MgS in P63mc | SevenNet-l3i5+D3(BJ) (machine-learned potential) | cell volume per atom: 22.3 Å³/atom [experimental value: MgS (Fm-3m): volume = 17.61 Å³/atom (diffraction)]
Nb2O5 in Cmmm, -0.8% uniaxial strain along [100] | GGA-PBE | cell volume per atom: 14.1 Å³/atom [experimental value: unstrained Nb2O5 (C2/c): volume = 11.91 Å³/atom (diffraction)]
CsCl-type MnPd | PET-OMat-S (machine-learned potential) | cell volume per atom: 15.2 Å³/atom [experimental value: volume = 15.63 Å³/atom (diffraction)]
rock-salt YAs, -2.25% uniaxial strain along [001] | GGA-PBEsol | cell volume per atom: 23.3 Å³/atom [experimental value: unstrained YAs (Fm-3m): volume = 24.21 Å³/atom (diffraction)]
Li2CuW2O8 in P-1 | PET-OMat-S (machine-learned potential) | cell volume per atom: 11.4 Å³/atom [experimental value: volume = 10.64 Å³/atom (diffraction)]
defect chalcopyrite CdAl2S4 in I-4 | GGA-PBEsol | cell volume per atom: 22.1 Å³/atom [experimental value: volume = 22.82 Å³/atom (diffraction)]
LaLuO3 in P3m1 | PET-OMat-S (machine-learned potential) | cell volume per atom: 14.7 Å³/atom
BiVO4 in P-4m2, at 10 GPa | rev-vdW-DF2 (remark: doubtful: it relaxed to a cell whose proportions differ from the given one's by over 8%) | cell volume per atom: 10.6 Å³/atom [experimental value: BiVO4 (Pbcn) at ambient pressure: volume = 13.46 Å³/atom (diffraction)]
BiSbS3 in R3m | PBE+D3 | cell volume per atom: 25.2 Å³/atom
GeS2 in P4_2/nmc | DFT-LDA | cell volume per atom: 20.9 Å³/atom [experimental value: GeS2 (I-42d): volume = 22.88 Å³/atom (diffraction)]
TaVC2 in P-6m2 | PET-OMat-S (machine-learned potential) | cell volume per atom: 12.1 Å³/atom
In2ScAl2N5 in R3m | GGA-PBEsol | cell volume per atom: 13.2 Å³/atom
MgZn3O4 in C2/m | r²SCAN | cell volume per atom: 9.6 Å³/atom
GeBiSbTe4 in I-4m2 | GGA-PBE | cell volume per atom: 33.1 Å³/atom
Pb2ZrTiO6 in P4mm | GGA-PBEsol | cell volume per atom: 13.5 Å³/atom
Si2CGe in Cm, -1% biaxial strain in the (010) plane | GGA-PBEsol | cell volume per atom: 14.9 Å³/atom
Ti2PbSnO6 in R-3 | SevenNet-l3i5 (machine-learned potential) | cell volume per atom: 15.8 Å³/atom
BaMnSb2 in I4/mmm, at 3 GPa | WC | cell volume per atom: 27.4 Å³/atom [experimental value: BaMnSb2 (I4/mmm) at ambient pressure: volume = 31.22 Å³/atom (diffraction)]
RuNbN2 in Pmm2 | GGA-PBEsol | cell volume per atom: 10.5 Å³/atom
stannite-type Cu2ZnGeSe4 | GGA-PBEsol | cell volume per atom: 21.5 Å³/atom [experimental value: volume = 21.73 Å³/atom (diffraction)]
BiAlO3 in R-3c | GGA-PBE | cell volume per atom: 11.1 Å³/atom
1T-HfSe2 | PBE+D3(BJ) | cell volume per atom: 24.3 Å³/atom
SrSc2PbO6 in P4/mmm, at 9 GPa | PW91 | cell volume per atom: 13.3 Å³/atom
Al3As2Sb in P3m1, -0.5% biaxial strain in the (0001) plane | DFT-LDA | cell volume per atom: 24.1 Å³/atom